Computed values

CdBiS2Br (space group C2/m) / rMS-RPBEl / volume per atom 26.9 Å³/atom [measured: volume = 24.94 Å³/atom (293 K, diffraction)]
Ta2AgCl12 (space group P-1) / HSE06+D3(BJ) / volume per atom 25.0 Å³/atom
ScZrSnC (space group P-6m2) / HSE06 / volume per atom 18.0 Å³/atom
AuSnSb (space group P3m1), at 3 GPa / HSE06 / volume per atom 23.8 Å³/atom